Computed values

vdW-DF3-opt1 predicts that Rh [I4/mmm] has a cell volume per atom of 14.0 Å³ per atom. In the lab, Rh (Fm-3m) shows a volume of 13.75 Å³/atom (diffraction).
r²SCAN gives HfAg [P21/m] a ΔH<sub>f</sub> of 0.10 eV/atom.
HSE06 predicts that Ca<sub>2</sub>MgSe<sub>3</sub> [P-3m1] (lattice parameters set to Ca<sub>2</sub>MgS<sub>3</sub> values) has a theoretical bandgap energy of 2.76 eV.
r²SCAN predicts that monoclinic barium carbonate [P2<sub>1</sub>/m] has a cell volume per atom of 15.6 Å³ per atom. When BaCO3 (Pnma) is measured, the volume is 15.23 Å³/atom (diffraction).
PET-OMat-S (machine-learned potential) gives Ti<sub>4</sub>PtCu [P4/mmm] a cell volume per atom of 15.8 Å³ per atom.
HSEsol gives In<sub>2</sub>AlP<sub>3</sub> [Cmc2<sub>1</sub>] a theoretical bandgap energy of 2.15 eV.
r²SCAN+D4+SOC predicts that Sr<sub>3</sub>CdS<sub>4</sub> [Pm-3m] has an electron effective mass of 0.11 m_0.
HSE06+D3 gives In<sub>3</sub>AlS<sub>6</sub> [Cm] a minimum optical phonon frequency ω<sub>min</sub> at the Γ point (imaginary modes negative) of -44.03 1/cm.